DFT results

crystal & space group & system & expt. & functional & volume [Å³/atom] \\
\hline
AlCdInTe4 & I-4 & - & - & r2SCAN & 34 \\
Au3Er11 & P21/m & - & - & PBEsol & 26 \\
Cs2NiF6 & Fm-3m & - & - & r²SCAN+U & 20 \\
Ni7Se6 & P-62m & - & - & r2SCAN & 16 \\
Au2Ba2O5 & P42/m & - & - & PBE & 18 \\
Al2LiRbSe4 & Pma2 & - & - & HSEsol & 28 \\
CoSbSi & Pmn21 & spin polarization neglected & - & r2SCAN & 17 \\
LaBi2I4Br & P21/m & - & - & r²SCAN+rVV10 & 39 \\
rutile O2Pt & - & spin polarization neglected & - & r2SCAN & 11 \\
Li4Cd6Se5S3 & P-4m2 & - & - & r2SCAN & 24 \\
Hf2TiN4 & Fd-3m & - & - & r²SCAN+rVV10 & 12 \\
CoO2Rb & I-42d & - & - & r²SCAN+U+rVV10 & 16 \\
AgMgSc & P4/nmm & spin polarization neglected & - & r2SCAN & 21 \\
B2CoO4 & C2/c & - & - & r²SCAN+U & 8 \\
Fe3O6Ti & P-1 & - & - & r²SCAN+U & 10 \\
B6SrV2 & Immm & - & - & r2SCAN & 10 \\
AuCaLiSn & F-43m & - & - & PBE & 21 \\
AsMnO4 & C2/c & - & AsMnO4 (P21/c): volume = 11.89 Å³/atom (293 K, diffraction) & r²SCAN+U & 11 \\
AuCu3-type In3Y & Pm-3m & - & volume = 24.33 Å³/atom (diffraction) & PBE & 25 \\
Br6GdRb3 & C2 & - & - & r²SCAN+rVV10 & 43 \\
Cu2Se3Si & Cmc21 & - & - & HSEsol & 20 \\
alpha-GeTe & - & spin polarization neglected & GeTe (Fm-3m): volume = 26.81 Å³/atom (diffraction) & r2SCAN & 28 \\
AgMn2Se3 & Cc & - & - & r²SCAN+rVV10 & 25 \\
Zn3Sn3As2P4 & Cm & - & - & r2SCAN & 24 \\